Simulation summary

Compound	Space group	Case	Theory	Remark	Result	expt.
CsLiS	P-6m2	-	DFT (LDA)	doubtful	hole effective mass (harmonic mean over directions) 1.392 m0	-
WCrO4	Immm	-	AM05	-	maximum local spin moment 2.515 μB	-
ZnCd2HgS4	P-42m	-	Stillinger-Weber (force field)	-	speed of sound (shear waves, polycrystal) 2.458 km s⁻¹; Debye temperature from elastic constants 284.4 K	-
ScNb2Si	P4/mmm	-	PET-OMat-S (machine-learned potential)	doubtful: the cell is unstable against strain in DFT	compression modulus 127 GPa	-
HgP2	P6_3/mmc	-	hybrid DFT (HSE06)	doubtful: it relaxed to a cell whose proportions differ from the given one's by over 8%	V/N 24.2 Å3/atom	-
LaYInGe	Amm2	-	hybrid DFT (HSE06)	-	V/N 27.8 Å3/atom	-
SrCuGe	P-6m2	-	DFT-PBEsol	-	resistivity ρ at 300 K 24.2 μΩ cm	-
Cd5S4Se	Cm	+4.5% uniaxial strain along [010], other dimensions held	DFT-PBEsol	-	strain energy per atom 13.56 meV per atom; uniaxial tensile stress (negative in compression) 3.723 GPa	-
CaLaN4	C2	-	DFT-PBEsol	without LO-TO splitting	highest optical phonon frequency at Γ 1479 cm-1	-
Ti2RhSi2	P4/mbm	-	PET-OMat-S (machine-learned potential)	-	c44 113.4 GPa; ν_VRH 0.243; polycrystalline longitudinal sound velocity 7.294 km s⁻¹; speed of sound (shear waves, polycrystal) 4.248 km s⁻¹; Debye temperature from elastic constants 572.6 K	-
ScHfS	P4/nmm	-	HISS	-	V/N 19.6 Å3/atom	-
TaAu4	I4/mmm	-	DFT (r2SCAN)	-	cell parameter a 2.936 Å; length of lattice vector c 20.27 Å; calculated density 18.41 g/cc; nearest-neighbor distance averaged over all atoms 2.879 Å; Ta–neighbour distance averaged over the 12 closest atoms 2.880 Å	-
FeIr7	Fm-3m	pressurized to 20 GPa	AM05	not the ground state	magnetic moment 0.14 Bohr magnetons per atom	-
LaYTl2TeS3	Pm	-	PET-MAD-S 1.6 (machine-learned potential)	-	ΔEf -1.64 eV atom⁻¹	-
Cd4Hg3S6Se	R3m	-	Stillinger-Weber (force field)	-	lowest optical phonon frequency at Γ (imaginary shown as negative) 28.53 cm-1	-
Zn3CdAl2P2N8	P1	-	DFT-PBEsol	-	lowest optical phonon frequency at Γ (imaginary shown as negative) 107.6 cm-1; orientationally averaged electronic relative permittivity εr,∞ 5.345; long-wavelength refractive index n∞ averaged over polarisation directions 2.312	-
Ga4AlP2As3	R3m	(0001) in-plane biaxial strain of -1.5%	DFT (r2SCAN)	-	lowest optical phonon frequency at Γ (imaginary shown as negative) 48.17 cm-1	-
Cs2RbWF6	Fm-3m	-	DFT (r2SCAN)	-	lowest optical phonon frequency at Γ (imaginary shown as negative) -85.59 cm-1	-
1T-MnSe2	P-3m1	-	MS-PBEl	-	electronic density of states near the Fermi level (within about 0.2 eV) 0.232 states/eV per atom; average electron speed at the Fermi level 3.971 10⁵ m/s; spin polarisation in the vicinity of the Fermi level 80.62 %; maximum local spin moment 3.270 μB	MnSe2 (cubic, Pa-3): ordered moment = 5 μB (for Mn, 4.2 K)
Mn2AlB2 MAB phase	Cmmm	+1% uniaxial strain along [100]	r2SCAN+rVV10	-	V/N 8.9 Å3/atom	unstrained Mn2AlB2 (Cmmm): volume = 9.35 Å³/atom (diffraction)
Mg2Cd4S3Se3	Cm	-	GW (G0W0 from r2SCAN)	-	calculated lowest direct bandgap 1.525 eV	-
L12 TiPd3	-	-	optB86b-vdW	-	V/N 14.7 Å3/atom	volume = 13.94 Å³/atom (diffraction)
TaNb3Mn2	Fmm2	-	PBEsol+DMFT	-	calculated band gap 0.00 eV	-
Cs2Ag2HfSe4	C222	-	DFT (LDA)	doubtful: it includes the strain energy of another functional's geometry	ΔEf -0.95 eV atom⁻¹	-